crystal & symmetry & system & functional & remark & volume per atom [Å3/atom] & measured \\
\hline
Mg₄GaIn₅ & P4/mmm, no. 123 & - & SevenNet-0 (machine-learned potential) & - & 24 & - \\
Al2Ga2SnO8 & C2/m & - & DFT (PBEsol) & - & 11 & - \\
In2CN2O2 & P63/mmc & - & DFT (PBEsol) & - & 12 & - \\
KIn₃Sb₂Te₂ & P4̄m2, no. 115 & - & r2SCAN meta-GGA & - & 40 & - \\
LuMn₄Cu₃O₁₂ & Im3̄, no. 204 & - & r2SCAN meta-GGA & - & 10 & - \\
Li₂MgPbS₄ & I4̄, no. 82 & - & BLYP & - & 25 & - \\
Mg₆TiO₈ & Fm3̄m, no. 225 & uniaxial strain ∥ [001]: +1% & CAM-B3LYP & - & 10 & - \\
D03 Cu₃Al & - & uniaxial strain ∥ [111]: -0.5% & r2SCAN meta-GGA & - & 12 & - \\
BaSrCo4O8 & P-3 & -3% uniaxial strain along [0001] & MACE-MPA-0 (machine-learned potential) & - & 15 & - \\
HfGeO₄ & Cmmm, no. 65 & (100) plane strained biaxially by -2.4% & DFT (PBEsol) & - & 11 & unstrained HfGeO4 (I41/a): volume = 10.34 Å³/atom (diffraction) \\
Heusler UNi₂In & - & (001) plane strained biaxially by +1.2% & HSE06 hybrid DFT & doubtful: the cells may be in different spin or electronic states, so their differences needn't come from the stated change & 17 & - \\
Ga₄N₂PAs & Cm, no. 8 & - & DFT (PBEsol) & - & 16 & - \\
TaMoN & P4/nmm, no. 129 & under 6 GPa pressure & r2SCAN meta-GGA & - & 12 & TaMoN (P4/nmm) at ambient pressure: volume = 12.34 Å³/atom (diffraction) \\
SrAg₂SnS₄ & I222, no. 23 & - & r2SCAN meta-GGA & - & 24 & - \\
Zr₂Mo₃WO₁₆ & P1, no. 1 & (001) plane strained biaxially by +1% & DFT (PBEsol) & - & 13 & - \\
Ni3Co & P63/mmc & +2.4% biaxial strain in the (0001) plane & PET-OMat-S (machine-learned potential) & - & 11 & - \\
Sc₄ZrAg₅ & P4/mmm, no. 123 & - & PET-OMat-S (machine-learned potential) & - & 20 & - \\
BeSe2 & Pa-3 & at 2 GPa & GFN1-xTB (tight binding) & - & 16 & - \\
Pt₆NiBi & P4/mmm, no. 123 & - & HSE03 & doubtful & 16 & - \\
A15 Cr₃Si & - & (001) plane strained biaxially by +3% & DFT (PBEsol) & - & 12 & unstrained Cr3Si (Pm-3n): volume = 11.81 Å³/atom (diffraction) \\
AgAu4PdSn2 & Pm & Pm order with 56% unlike pairs & DFT (PBEsol) & - & 18 & - \\
Mo₂IrCo & P4/mmm, no. 123 & - & DFT (PBEsol) & - & 14 & - \\
Sc5MnPd4 & P4/mmm & - & SevenNet-l3i5 (machine-learned potential) & - & 18 & - \\
WRh₂ & I4/mmm, no. 139 & - & MACE-MPA-0 (machine-learned potential) & - & 15 & - \\
Ga₄SnSb₂Te & Fmm2, no. 42 & - & Hartree-Fock & - & 31 & - \\
C₆H₄F₄Br₂P₂ & P1̄, no. 2 & - & DFT-LDA & - & 14 & - \\
Cu₄PbSiS₄Se₂ & Cm, no. 8 & (001) plane strained biaxially by -1.2% & DFT (PBEsol) & - & 20 & - \\
Au₈Zn₂In & C2/m, no. 12 & - & r2SCAN meta-GGA & - & 17 & - \\
CsK₂InBr₄ & I4/mmm, no. 139 & under 2 GPa pressure & HSE06 hybrid DFT & - & 37 & - \\
Zr₄Au & C2/m, no. 12 & - & r2SCAN meta-GGA & - & 22 & - \\
Co₂Pt & P3̄m1, no. 164 & - & EAM (force field) & - & 12 & - \\
Cs4TiO4 & C2/m & - & r2SCAN meta-GGA & - & 25 & - \\